[EAM (force field)] WTa in Cmmm, uniaxial strain ε = -1.5% along [001]: elastic strain energy = 3.427 meV/atom, σ (uniaxial, tension positive) = -4.332 GPa
[DFT-LDA] ordered Cd0.5Mg0.5Se0.5Te0.5 in P4/mmm, lattice fixed to that of HgMgSeTe: N(E) within ~0.2 eV of EF = 0.158 states/eV per atom, Fermi velocity averaged over the Fermi surface = 6.002 10⁵ m/s
[Stillinger-Weber (force field)] ordered ZnS0.5Se0.5 in P-4m2: V/N = 21.5 Å³/atom
[PET-MAD-S 1.6 (machine-learned potential)] HfZrTiN3 in Imm2, +0.75% biaxial strain in the (001) plane: elastic strain energy = 1.694 meV/atom, avg. in-plane stress (+ = tension) = 3.217 GPa
[rSCAN] B1 silver chloride, initialized in the P21/m phase: energy difference ΔE vs. the rock salt (B1) structure = 0.00 meV/atom
[RPBE] ordered Sn0.5Si0.5O2 in C2 (remark: doubtful: it includes the strain energy of another functional's geometry): heat of formation = -1.92 eV atom⁻¹
[rSCAN] Ta4ZrC5 in R-3m, pressure: 15 GPa: N(E) within ~0.2 eV of EF = 0.256 states/eV per atom
[PET-OMAD-S (machine-learned potential)] ZnMg5O6 in C2/m, biaxially strained by +2.4% in the (001) plane: elastic strain energy = 9.596 meV/atom, avg. in-plane stress (+ = tension) = 6.332 GPa
[PBE+D3] PbGeCS in P3m1: wavenumber of the lowest-lying optical phonon at the Brillouin zone centre (negative if imaginary) = 31.08 1/cm
[GGA-PBEsol] hexagonal-diamond germanium in P6_3/mmc, (10-10) biaxial strain, ε∥ = +3.6%, ε⊥ = 0: average nearest-neighbor distance ⟨dNN⟩ = 2.488 Å, shortest Ge–neighbor distance in the first coordination shell = 2.488 Å, maximum first-shell bond length around germanium = 2.547 Å
[PET-OMAD-S (machine-learned potential)] PbZn2PSb in P4mm: stiffness matrix element C11 = 57.24 GPa, stiffness matrix element C12 = 28.60 GPa, stiffness matrix element C13 = 40.84 GPa, stiffness matrix element C33 = 72.01 GPa, stiffness matrix element C44 = -10.38 GPa
[GW (G₀W₀@PBE)] Cu2O (cuprous oxide) in Pn-3m, +6.75% [001]/[110] shear strain: theoretical direct band gap = 1.186 eV [experimental value: unstrained Cu2O (cuprite, Pn-3m): band gap = 2.17 eV (single crystal, 1.2 K, optical absorption)]
[CHGNet 0.3.0 (machine-learned potential)] TaSnSe4, sheet, +1.5% uniaxial strain along a shortest lattice vector: elastic strain energy = 0.478 meV/atom, 2D uniaxial stress σ (positive in tension) = 0.284 N/m
[HSE06 hybrid DFT] antifluorite lithium selenide in Fm-3m, biaxially strained by +1% in the (110) plane: theoretical band gap = 4.19 eV
[SevenNet-0 (machine-learned potential)] ZrSi2N4 in I-42d: V/N = 10.8 Å³/atom
[PET-OMat-S (machine-learned potential)] Ga2Pd2Ce in P4/nmm, biaxially strained by -1.5% in the (110) plane: elastic strain energy = 0.410 meV/atom, avg. in-plane stress (+ = tension) = -0.240 GPa
[CHGNet 0.3.0+D3(BJ) (machine-learned potential)] WMoS4 in P-3m1: V/N = 17.6 Å³/atom
[WC] GeBiSbTe4, sheet, +1% equibiaxial in-plane strain (remark: doubtful): valence band maximum below the vacuum level = 4.72 eV
[revPBE] tetragonal scheelite NaO4I: theoretical direct band gap = 2.097 eV
[PW91] PbCdS2 in R3m: harmonic average of the effective mass of holes over crystal directions = 0.980 mₑ
[GGA-PBEsol] PbZrO3 (lead zirconate) in Pm-3m, lattice fixed to that of PbTiO3: harmonic average of the effective mass of holes over crystal directions = 0.374 mₑ
[PBE+U] Hg3FeOF6 in P6_3mc: net spin moment = 0.00 μ_B/atom
[r2SCAN meta-GGA] B3P2As in I-4m2, uniaxial strain ε = +0.5% along [100]: unit cell dimension c = 13.84 Å, volumetric mass density = 3.795 g/cm³, average nearest-neighbor distance ⟨dNN⟩ = 1.988 Å, shortest As–neighbor distance in the first coordination shell = 2.044 Å, maximum first-shell bond length around arsenic = 2.048 Å, mean ε_trans = -0.056 %
[SevenNet-0 (machine-learned potential)] ordered MgSn0.5Si0.5O3 in R3: Voigt–Reuss–Hill shear modulus = 78.89 GPa, VRH Young's modulus = 202.9 GPa, stiffness matrix element C11 = 319.9 GPa, stiffness matrix element C12 = 137.2 GPa, stiffness matrix element C13 = 76.00 GPa, stiffness matrix element C33 = 237.5 GPa
[GGA-PBE] ordered Hf0.5Ti0.5O2 in P2_1/m (remark: doubtful): harmonic average of the effective mass of holes over crystal directions = 1.827 mₑ
[r²SCAN+D3(BJ)] NbGa2SbO8 in Cm, lattice fixed to that of Al2NbSbO8 (remark: doubtful): harmonic average of the effective mass of holes over crystal directions = 5.989 mₑ
[GGA-PBEsol] Bi2CuSn in Pm, on the lattice of In2CuSn (remark: doubtful): Fermi velocity averaged over the Fermi surface = 9.016 10⁵ m/s
[GGA-PBE] SnAuCu6 in P4/mmm, lattice fixed to that of Cu6InSn: average nearest-neighbor distance ⟨dNN⟩ = 2.721 Å, average Au-site bond length (12 nearest neighbors) = 2.722 Å
[GGA-PBEsol] NaScF4 (sodium scandium tetrafluoride) in R-3m: unit-cell edge length a = 3.715 Å, unit cell dimension c = 18.28 Å, volumetric mass density = 3.281 g/cm³, average nearest-neighbor distance ⟨dNN⟩ = 2.122 Å
[GGA-PBE] Pb3N2P2 in Pm: heat of formation = 0.66 eV atom⁻¹
[DFT-LDA] Ge2SbGaTe5 in P3m1: N(E) within ~0.2 eV of EF = 0.294 states/eV per atom
[DFT-LDA] ordered Sn0.3Ge0.3Si0.4 in Imm2, uniaxial strain ε = -0.75% along [010]: elastic strain energy = 0.457 meV/atom, σ (uniaxial, tension positive) = -0.811 GPa